1. C14 YRu2: DFT (PBE) enthalpy of formation -0.3 eV per atom
2. WSe2 (Pnma): DFT (PBE) enthalpy of formation -0.5 eV per atom [measured: WSe2 (P63/mmc): formation enthalpy -185.3 kJ/mol, or -0.6402 eV/atom (298 K)]
3. BaTeO3 (P21/m): r2SCAN+D3 enthalpy of formation -2.2 eV per atom
4. Li2Mg2GeO5 (P21): r2SCAN meta-GGA enthalpy of formation -2.4 eV per atom
5. Sc4OsCl5 (C2/m): r2SCAN meta-GGA enthalpy of formation -1.7 eV per atom
6. CdTe (P4/nmm): r2SCAN+rVV10 enthalpy of formation -0.4 eV per atom [measured: CdTe (zincblende, F-43m): formation enthalpy -100 kJ/mol]
7. BaPd(OH)4 (I4cm): r2SCAN+rVV10 enthalpy of formation -1.4 eV per atom
8. Ac4C2Cl5 (C2/m): r2SCAN meta-GGA enthalpy of formation -1.9 eV per atom
9. Gd5CuBi3 (P63/mcm): r2SCAN+rVV10 enthalpy of formation -0.8 eV per atom
10. Sr2CoAl6 (Fm-3m): DFT (PBE) enthalpy of formation -0.2 eV per atom
11. NiTeO4 (P2/c): r2SCAN meta-GGA enthalpy of formation -1.1 eV per atom
12. VIr8 (I4/mmm): DFT (PBE) enthalpy of formation -0.2 eV per atom
13. Cs4MnS5 (P-1): r2SCAN meta-GGA enthalpy of formation -1.1 eV per atom
14. Rb2LiCrI6 (P-3m1): r2SCAN+rVV10 enthalpy of formation -1.2 eV per atom
15. KCu3Te2 (C2/m): DFT (PBE) enthalpy of formation -0.3 eV per atom
16. C4H2S4 (P1): r2SCAN+D4 enthalpy of formation 0.2 eV per atom